DFT results

When rutile GeO₂ (No. 136) ((001)-plane biaxial strain: -1.2%) is calculated with PET-OMAD-S (machine-learned potential), the volume is 9.3 Å^3/atom. When unstrained GeO2 (P42/mnm) is measured, the volume is 9.26 Å³/atom (diffraction).

When LiNiO₄Ta (No. 5) is calculated with PBE+U, the unit cell dimension a is 8.902 angstrom, the cell length b is 8.644 angstrom, the cell parameter along the c axis is 8.278 angstrom and the lattice parameter β (conventional cell) is 90.20 degrees.

We ran EAM (force field) on Co₉Ta₂Ti (No. 123) (under an applied pressure of 5 GPa) and found that its volume is 12.1 Å^3/atom.

When AlBN₃Y (No. 156) is calculated with PET-OMat-S (machine-learned potential), the volume is 11.5 Å^3/atom.

When NiPt₃ (No. 221) (using the Fe₃Ni cell parameters) is calculated with DFT (PBEsol), the mean density of states in a window of roughly ±0.2 eV centred on EF is 1.285 states/eV per atom, the spin polarisation of the electronic states near the Fermi level is -26.39 % and the largest atomic spin magnetic moment is 0.378 μB.

We ran SevenNet-l3i5 (machine-learned potential) on WPt (Pmma) and found that its GH is 73.47 GPa, its aggregate Young's modulus Y (VRH) is 203.5 GPa, its Poisson's ratio (Voigt–Reuss–Hill average) is 0.385, its polycrystalline P-wave velocity is 4.409 km/s, its transverse elastic wave velocity in the polycrystal is 1.906 km/s and its Debye temperature from elastic constants is 256.8 K.

When FeSi-type CoSi ((001)-plane biaxial strain: -1.5%) is calculated with PET-OMat-S+D3(BJ) (machine-learned potential), the lowest zone-center optical phonon frequency (negative if imaginary) is 207.5 cm^-1.

When CuP₂ (No. 14) ((010)-plane biaxial strain: -0.5%) is calculated with DFT (PBE), the unit cell dimension a is 5.775 angstrom, the cell length b is 4.850 angstrom, the cell parameter along the c axis is 7.504 angstrom, the crystal density is 4.294 g cm⁻³, the ⟨dNN⟩ is 2.227 angstrom and the minimum distance from Cu to its nearest neighbors is 2.265 angstrom. In the lab, CuP2 (P21/c) shows a = 5.8, b = 4.806, c = 7.526 Å (X-ray diffraction, on the paper's own axes). In the lab, unstrained CuP2 (P21/c) shows a density of 4.2 g/cm³.

We ran DFT (PBE) on SeSn₄Te₃ (No. 123) ((001)-plane biaxial strain: -3%) and found that its calculated bandgap is 0.00 eV.

We ran rev-vdW-DF2 on Ge2SeTe (P21/m) (+3.6% shear strain between [010] and [100]) and found that its calculated minimum direct band gap is 0.301 eV.

When an atomically thin sheet of FeSe (biaxial strain ε∥ = +1%) is calculated with DFT (PBEsol) (remark: doubtful), the ⟨dNN⟩ is 2.279 angstrom, the out-of-plane distance between the outermost atoms is 2.724 angstrom, the minimum distance from Fe to its nearest neighbors is 2.279 angstrom and the largest Fe–ligand distance in the first coordination shell is 2.584 angstrom.

When BaCoCuF₇ (No. 5) is calculated with PBE+U, the unit cell dimension a is 10.78 angstrom, the cell length b is 9.981 angstrom, the cell parameter along the c axis is 5.781 angstrom and the lattice parameter β (conventional cell) is 117.3 degrees.

We ran PBE+U on O₉Pb₃SnTi₂ (No. 6) ((001)-plane biaxial strain: +1%) and found that its calculated bandgap is 2.46 eV.

We ran PBE+D3(BJ) on HfSSe (No. 11) and found that its volume is 23.0 Å^3/atom.

When AlB₂N₃ (No. 8) (shear strain of +3.6% between the [010] and [100] directions) is calculated with GW (G₀W₀@PBE), the calculated minimum direct band gap is 4.512 eV.

We ran DFT (PBEsol) on CoNi₂Ru (No. 166) (using the FeCoNi₂ cell parameters) and found that its ⟨dNN⟩ is 2.424 angstrom and its average nearest-neighbor distance at the 12-coordinate Ru site is 2.492 angstrom.

When Ge₄SSe₃ (No. 6) ((001)-plane biaxial strain: -2%) is calculated with HSE06@PBE, the calculated minimum direct band gap is 1.187 eV.

We ran DFT (PBE) on Ag₃Cu₃Sn₂ (No. 6) ((100)-plane biaxial strain: -2%) and found that its calculated bandgap is 0.00 eV.

We ran r2SCAN meta-GGA on Al₃Ga₂P₅ (No. 5) and found that its calculated bandgap is 1.92 eV.

We ran PET-MAD-S 1.6+D3(BJ) (machine-learned potential) on chalcopyrite CuInSe₂ (No. 122) and found that its volume is 24.2 Å^3/atom. Measurements on it find a volume of 24.29 Å³/atom (diffraction).

When La3AlC (Pm-3m) is calculated with DFT (PBEsol), the mean density of states in a window of roughly ±0.2 eV centred on EF is 0.802 states/eV per atom.

When Ga₄Ni (No. 139) is calculated with DFT (PBEsol), the crystal density is 6.731 g cm⁻³, the ⟨dNN⟩ is 2.422 angstrom, the unit cell dimension a is 3.904 angstrom, the cell parameter along the c axis is 10.93 angstrom and the average nearest-neighbor distance at the 8-coordinate Ni site is 2.422 angstrom.

We ran PET-OMat-S (machine-learned potential) on HgPbTe₂ (No. 166) and found that its elastic tensor component C11 is 49.61 GPa, its elastic tensor component C12 is 36.21 GPa, its elastic tensor component C13 is 31.44 GPa, its elastic tensor component C33 is 51.12 GPa and its elastic tensor component C44 is 2.68 GPa.

We ran LDA+U on Ba₂O₆SnTi (No. 225) and found that its calculated bandgap is 2.90 eV.

When Rb2WTlF6 (Fm-3m) is calculated with DFT (PBEsol), the volume is 20.0 Å^3/atom.

When monoclinic O₃RbTa (uniaxially strained by +3.6% along [010]) is calculated with mBJ, the calculated bandgap is 4.76 eV.

We ran r2SCAN meta-GGA on WIrO6 (P4/mmm) (-2.4% uniaxial strain along [001]) and found that its unit cell dimension a is 5.364 angstrom, its cell parameter along the c axis is 3.685 angstrom, its crystal density is 7.391 g cm⁻³, its ⟨dNN⟩ is 1.868 angstrom, its minimum distance from W to its nearest neighbors is 1.843 angstrom and its largest W–ligand distance in the first coordination shell is 1.892 angstrom.

We ran PW91 on w-BN (No. 186) (remark: without LO-TO splitting) and found that its highest optical phonon frequency at Γ is 1114 cm^-1. In experiments on BN (hexagonal, P63/mmc), the highest zone-centre phonon is 1370 cm⁻¹ (Lorentz oscillator parameters from literature infrared data).

When Ir2Si (P63/mmc) is calculated with r2SCAN meta-GGA, the crystal density is 16.72 g cm⁻³, the ⟨dNN⟩ is 2.512 angstrom, the unit cell dimension a is 4.164 angstrom, the cell parameter along the c axis is 5.457 angstrom and the mean first-shell distance at the Ir site is 2.715 angstrom. When Ir2Si (Pnma) is measured, the density is 17.066 g/cm³ (X-ray).

When Cd₃Tl (No. 166) is calculated with DFT (PBE) (remark: doubtful), the Fermi-surface average of vF is 10.13 10⁵ m/s.

When In4Ga2Sb3As3 (P-4m2) is calculated with DFT (PBE), the volume is 30.9 Å^3/atom.

When Cd₃O₈Sc₂Sn (No. 8) (uniaxially strained by +3% along [001]) is calculated with PBEsol0, the calculated bandgap is 3.05 eV.